optB88-vdW predicts that monoclinic Ge2TeS3 [C2] (remark: doubtful) has a direction-averaged hole mass mh (harmonic mean) of 1.467 m_0.

LDA predicts that 3C-Ag (remark: doubtful) has a density of states within about 0.4 eV of the Fermi energy of 0.262 states/eV per atom.

PBE predicts that fluorite-type NiSi2 has a density of states within about 0.4 eV of the Fermi energy of 0.288 states/eV per atom.

LDA gives trigonal NaCuIn2I8 [P3m1] (superlattice period 1 + 1) a calculated band gap of 0.00 eV.

rev-vdW-DF2 predicts that a two-dimensional crystal of GeBiSbTe4 (bilayer, parallel stacking, Te over Ge) (remark: doubtful) has a WF of 5.35 eV.

PBE predicts that tetragonal Co2NiPtCu4 [P4mm] (superlattice period 2 + 2) has a net spin moment of 0.49 μB per atom.

PBE predicts that zinc-blende GaP [F-43m] has an empirically predicted hardness HV of 7.732 GPa, a speed of sound (longitudinal, polycrystalline) of 6.008 km/s, a vt (polycrystal) of 3.572 km/s and a Debye temperature from elastic constants of 427.9 K. In experiments on GaP (F-43m), the Knoop hardness is 8.24 GPa, the longitudinal speed of sound is 6.33 km/s, the transverse speed of sound is 3.75 km/s and the Debye temperature is 446 K (sphalerite).

r2SCAN predicts that orthorhombic TiTaSi4 [F222] has an atomic volume of 14.2 Å3/atom.

SevenNet-l3i5+D3(BJ) (machine-learned potential) gives rhombohedral CdZnTeSe [R3m] an atomic volume of 28.4 Å3/atom.

r²SCAN+D3(BJ) gives TaNbMo2S8 [Pm] (1 + 1 superlattice) a ΔHf of -1.17 eV/atom.

revTPSS gives tetragonal SrCaCo2O4 [P4/mmm] (superlattice period 1 + 1) a density of states within about 0.4 eV of the Fermi energy of 0.628 states/eV per atom, a spin polarisation near the Fermi level of -71.60 % and a maximum atom-resolved spin moment of 1.792 μB.

LDA predicts that Au2Bi2PNCl2 [R3m] (1 + 1 superlattice) (remark: doubtful: it includes the strain energy of another functional's geometry) has a ΔHf of 0.17 eV/atom.

PBE+D3+SOC predicts that a sheet of Ga2SeS (two layers, parallel, S over Se) has a calculated band gap of 1.82 eV.

PBE gives trigonal AlInGa2SbAs3 [P3m1] (superlattice period 3 + 3) a ΔHf of -0.25 eV/atom.

HSE06 gives a two-dimensional crystal of Bi2Te3 (bilayer, parallel stacking, Te above subsurface Te) an E_vac − E_CBM of 4.35 eV.

vdW-DF-cx gives a sheet of InS (two layers, turned 180°, S over a hollow) an E_vac − E_CBM of 4.57 eV.

RPBE gives Sr2MnWO6 [Fm-3m] (remark: doubtful: it includes the strain energy of another functional's geometry) a ΔHf of -2.24 eV/atom.

r²SCAN+rVV10 gives a two-dimensional crystal of C (bilayer, parallel stacking, C over C) (remark: doubtful) a WF of 4.30 eV.

PBEsol predicts that HfZrN2 [P-6m2] has a density of states within about 0.4 eV of the Fermi energy of 0.248 states/eV per atom.

r2SCAN gives monoclinic KTlPb2I6 [C2/m] (superlattice period 2 + 2) an electron band mass of 0.42 m_0.

HSE06@PBE gives a two-dimensional crystal of BiSbSeTe2 a calculated band gap of 1.24 eV.

rev-vdW-DF2 gives a two-dimensional crystal of CdBr2 an E_vac − E_CBM of 4.20 eV.

PBE predicts that rhombohedral InBNSb [R3m] has an atomic volume of 17.8 Å3/atom.

SevenNet-0 (machine-learned potential) gives Na2TaNbO6 [R3] an incompressibility of 111 GPa.

PBEsol gives tetragonal SrBaHf2O6 [P4/mmm] an atomic volume of 14.1 Å3/atom.

PBEsol predicts that KSnSb [P63mc] has an elastic modulus C44 of 13.71 GPa, a Hill-averaged Poisson ratio of 0.254, a speed of sound (longitudinal, polycrystalline) of 3.077 km/s, a vt (polycrystal) of 1.766 km/s and a Debye temperature from elastic constants of 177.2 K.

LDA predicts that a two-dimensional crystal of SnSb2Se2Te2 (remark: doubtful) has an E_vac − E_CBM of 4.87 eV.

SCAN predicts that tetragonal Ca2TeSe [P4/mmm] (superlattice period 1 + 1) has a direction-averaged hole mass mh (harmonic mean) of 0.376 m_0.

PBEsol predicts that NaLiTeSe [P3m1] (2 + 2 superlattice) has a ΔHf of -0.70 eV/atom.

SevenNet-l3i5 (machine-learned potential) gives orthorhombic TiSnSe4 [P222_1] (superlattice period 2 + 2) an atomic volume of 32.9 Å3/atom.

PBEsol gives orthorhombic TiVO4 [Pnc2] a ΔHf of -2.77 eV/atom.

PBE gives trigonal Cd4BiAsCl2 [P3m1] (superlattice period 2 + 2) a ΔHf of -0.32 eV/atom.